Cd₂MgS₂Se (space group P3m1, #156) by DFT (PBEsol) -> E_f -0.8 eV/atom
SnGeO4 (space group Cmmm) by DFT (PBEsol) -> calculated direct band gap 0.554 eV
InKClBr (space group P4mm, #99) by DFT (r2SCAN) -> calculated band gap 3.0 eV
Cu₅Ni (space group P4/mmm, #123) by RPBE -> E_f 0.0 eV/atom
Ti2Al3 (space group R-3m) by DFT (PBE) -> calculated band gap 0.0 eV
K2ClBr (space group R-3m), +2.25% biaxial strain in the (0001) plane by DFT (PBEsol) -> energy relative to the unstrained structure 1.647 meV atom⁻¹, direction-averaged in-plane stress σip (positive for tension) 0.503 GPa
rutile (TiO₂), +3% biaxial strain in the (100) plane, other dimensions held by DFT (r2SCAN) -> lowest q = 0 optical phonon frequency ν_opt (minus sign if imaginary) -187.5 1/cm
NbLiO₃ (space group P2₁/c, #14), +3% uniaxial strain along [010] by DFT (PBE) -> calculated band gap 3.3 eV; vs measured: unstrained NbLiO3 (R3c): optical gap 3.79 eV
gamma-CuI (space group F4̄3m, #216) by hybrid DFT (HSE06) -> calculated band gap 2.6 eV; vs measured: band gap 3.12 eV (zincblende, 4 K, exciton absorption series)
SnSi4Ge5 (space group Cm), -1% uniaxial strain along [001] by DFT (PBEsol) (remark: doubtful: the gap is so narrow that the bands may be inverted) -> effective mass of electrons 0.22 m_0
Co₃Fe₉O₁₆ (space group P4̄m2, #115) by PBE+U -> length of lattice vector a 6.021 angstrom, cell length c 8.573 angstrom
WMoS2Te2, sheet, +1% biaxial strain in its plane by PET-OMat-S (machine-learned potential) -> energy relative to the unstrained structure 2.391 meV atom⁻¹, mean in-plane 2D stress (positive = tensile) 1.140 N/m
AlInCo₄ (space group P6̄m2, #187) by PET-OMat-S (machine-learned potential) -> lowest q = 0 optical phonon frequency ν_opt (minus sign if imaginary) -133.0 1/cm
PtGe₂ (space group Cmce, #64) by DFT (PBEsol) -> calculated band gap 0.0 eV; vs measured: PtGe2 (Pnnm): band gap 0 eV (metallic, no gap)
IrCo₂RuSi₈ (space group Pmmm, #47) by MACE-MPA-0 (machine-learned potential) -> bulk modulus B 169 GPa
SnPtSe₄ (space group P3̄m1, #164) by PBE+D3(BJ) -> volume 23 Å³/atom
GaScO3 (space group R3m) by DFT (PBEsol) -> E_f -2.5 eV/atom
RuK₂Cl₃Br₃ (space group R3m, #160), +3% biaxial strain in the (0001) plane by DFT (PBE) -> magnetic moment 0.2 μ_B/atom
In₃YN₄ (space group Pm3̄m, #221) by DFT (PBE) -> density 7.478 g/cm^3, mean NN distance 2.386 angstrom, length of lattice vector a 4.772 angstrom, ⟨d⟩ from the In site to its 6 NNs 2.386 angstrom
TaAlLi₄O₆ (space group Amm2, #38), +3% biaxial strain in the (100) plane by DFT (PBEsol) -> longest Li–X distance (X = first-shell neighbor) 2.205 angstrom, εzz (z normal to the (100) plane) -1.500 %
CrNbN2 (space group Fd-3m) by WC -> density of states within about 0.4 eV of the Fermi energy 0.509 states/eV per atom, spin polarization around the Fermi energy 13.26 %, largest single-site spin moment (m_max) 2.092 μB
LiCH₃O₃ (space group Pna2₁, #33) by MACE-MPA-0 (machine-learned potential) (remark: doubtful: it includes the strain energy of another functional's geometry) -> E_f -1.4 eV/atom
InCu (space group P4/mmm, #123), on the lattice of AgIn by rSCAN -> calculated band gap 0.0 eV
ZnMgO₂ (space group R3m, #160), +1.2% biaxial strain in the (0001) plane by PBEsol+D3(BJ) (remark: doubtful) -> orientationally averaged effective hole mass (harmonic average) 0.692 m_0
TlI, sheet, +1% biaxial strain in its plane by WC -> effective mass of electrons 0.29 m_0
WTiN (space group P3m1, #156), on the lattice of TiWC by DFT (PBE) -> density of states within about 0.2 eV of the Fermi energy 0.441 states/eV per atom, ⟨vF⟩ 5.234 10⁵ m/s
PtNi₂Co₂Si₃ (space group Pm, #6) by DFT (PBE) -> density 8.594 g/cm^3, mean NN distance 2.325 angstrom, length of lattice vector a 5.638 angstrom, unit cell dimension b 2.757 angstrom, cell length c 6.400 angstrom, lattice angle β of the conventional cell 91.71 degrees
quartz (SiO₂) (space group P3₂21, #154), -0.8% biaxial strain in the (0001) plane by rigid-ion Morse (force field) -> volume 13 Å³/atom; vs measured: unstrained SiO2 (P3121): volume 12.58 Å³/atom (diffraction)
As, nanosheet, +1% uniaxial strain in its plane, at right angles to a shortest lattice vector by DFT (LDA) -> electron affinity 4.1 eV
Sn₃Se₄S₂, nanosheet, -2% uniaxial strain in its plane, at right angles to a shortest lattice vector by DFT (r2SCAN) -> orientationally averaged effective hole mass (harmonic average) 0.398 m_0, energy relative to the unstrained structure 3.721 meV atom⁻¹, uniaxial stress (tension positive) -1.457 N/m
Cr₂V₂Gd₂P₅ (space group Ibam, #72) by PBE+U -> length of lattice vector a 7.663 angstrom, unit cell dimension b 16.28 angstrom, cell length c 5.418 angstrom
Sn₂GeSeTe₂ (space group P3̄m1, #164), -1.6% biaxial strain in the (0001) plane by DFT (PBEsol) (remark: doubtful) -> energy relative to the unstrained structure 3.326 meV atom⁻¹